First-principles data

- LaB6 [Pm-3m], -1.5% uniaxial strain along [001]: GGA-PBEsol mean density of states in a window of roughly ±0.2 eV centred on EF 0.124 states/eV per atom, E(ε) − E(0) 3.525 meV per atom, uniaxial stress σ (positive in tension) -7.545 GPa
- Be2ZnCl6 [C222]: PBE+D3(BJ) calculated VBM–CBM gap 4.78 eV
- Li2PdIn [F-43m], +2.25% axial strain in the [111] direction: PET-MAD-S 1.6 (machine-learned potential) E(ε) − E(0) 1.863 meV per atom, uniaxial stress σ (positive in tension) 1.664 GPa
- CFTS [I-42m], +3% axial strain in the [110] direction: GGA-PBE cell volume per atom 20.4 Å³/atom; vs measured: unstrained Cu2FeSnS4 (I-42m): volume 19.91 Å³/atom (diffraction)
- CoPd [P4/mmm]: MACE-MPA-0 (machine-learned potential) cell volume per atom 13.4 Å³/atom
- WC-type tungsten mononitride, +1.5% strain along [11-20], no Poisson relaxation: GGA-PBEsol mean density of states in a window of roughly ±0.2 eV centred on EF 0.497 states/eV per atom, mean Fermi velocity ⟨vF⟩ 7.178 10⁵ m/s, E(ε) − E(0) 4.549 meV per atom, uniaxial stress σ (positive in tension) 9.959 GPa
- Mn2FeNi9 [Cmmm]: MACE-MPA-0 (machine-learned potential) cell volume per atom 11.3 Å³/atom
- RuCoNi2B4 [Pm]: GGA-PBE calculated VBM–CBM gap 0.00 eV
- alpha-germanium selenide [Pnma]: DFT-LDA cell volume per atom 21.4 Å³/atom; vs measured: volume 22.91 Å³/atom (diffraction)
- red lead [P4_2/mbc]: GGA-PBEsol hole effective mass mh* harmonically averaged over directions 1.081 m_0
- NbTi3O8 [P6_3mc]: GFN1-xTB (tight binding) cell volume per atom 10.2 Å³/atom
- YNi5 [P6/mmm], +2% biaxial strain in the (0001) plane: MACE-MPA-0 (machine-learned potential) E(ε) − E(0) 9.154 meV per atom, mean biaxial stress (tension positive) 5.125 GPa
- Mg6HgTe7 [R3m]: DFT-LDA hole effective mass mh* harmonically averaged over directions 0.259 m_0
- GeSi2N4 [Pm], +0.8% axial strain in the [100] direction: GFN1-xTB (tight binding) E(ε) − E(0) 0.373 meV per atom, uniaxial stress σ (positive in tension) 1.269 GPa
- zinc silicon nitride [R3m], -0.75% axial strain in the [11-20] direction: GLLB-SC calculated Eg (direct) 1.853 eV
- CaV2O5 [Pmmn]: PBE+U net spin moment 0.00 μ_B/atom
- rock-salt BaTe [Fm-3m], -4.5% uniaxial strain along [111]: PET-OMat-S (machine-learned potential) cell volume per atom 43.9 Å³/atom; vs measured: unstrained BaTe (Fm-3m): volume 42.62 Å³/atom (diffraction)
- GaB3N2As2 [Pmm2], under an applied pressure of 6 GPa: rVV10 unit-cell parameter a 3.168 Å, b lattice parameter 5.988 Å, unit-cell parameter c 5.488 Å, mass per unit volume 4.467 g/cm³, mean nearest-neighbour distance 1.630 Å, d_min(As–first shell) 1.885 Å
- BaSrTi2O6 [Fm-3m]: B3LYP calculated VBM–CBM gap 3.64 eV; vs measured: Ba0.5Sr0.5TiO3 (alloy, Pm-3m): optical gap 3.2 eV (film, spin-coated at 8000 rpm on Si(100), annealed 850 C, reflectance Tauc plot)
- LaScO3 [P-3m1]: HSE calculated VBM–CBM gap 4.62 eV; vs measured: LaScO3 (Pnma): band gap 6.0 eV (onset of optical conductivity)
- PtMn3 [Pm-3m]: rVV10 (remark: not the ground state) cell volume per atom 12.3 Å³/atom; vs measured: volume 14.08 Å³/atom (diffraction)
- CuReS2Se2 [P3m1]: RPBE calculated VBM–CBM gap 0.00 eV
- CdZn3S3Se [P3m1]: GGA-PBEsol me* 0.13 m_0
- ordered In0.375Sc0.625N [P3m1]: GGA-PBEsol cell volume per atom 13.8 Å³/atom
- W2Mo [Fmmm], -1.5% axial strain in the [100] direction: GGA-PBE unit-cell parameter a 3.129 Å, b lattice parameter 4.525 Å, unit-cell parameter c 13.51 Å, mass per unit volume 16.10 g/cm³, mean nearest-neighbour distance 2.738 Å, d_min(W–first shell) 2.738 Å
- elpasolite CLLC, at the lattice parameters of Cs2LiYCl6: vdW-DF-C09 calculated Eg (direct) 4.821 eV
- wurtzite AlN [P63mc]: GGA-PBE cell volume per atom 10.6 Å³/atom; vs measured: volume 10.43 Å³/atom (diffraction)
- TaNbS8 [P422]: GGA-PBE bulk modulus B0 70 GPa
- LuNi4P2 [P4_2/mnm], -0.75% equibiaxial strain in (100): GGA-PBEsol cell volume per atom 12.1 Å³/atom
- Ta5NbN6 [Cm], -3% strain along [010], no Poisson relaxation: GGA-PBE E(ε) − E(0) 22.57 meV per atom, uniaxial stress σ (positive in tension) -21.22 GPa
- Mo2HfCN2 [P3m1]: GGA-PBEsol calculated VBM–CBM gap 0.00 eV
- tungsten, +2% equibiaxial strain in (001): spline MEAM (force field) cell volume per atom 16.6 Å³/atom; vs measured: unstrained W (Im-3m): volume 15.85 Å³/atom (298 K, diffraction)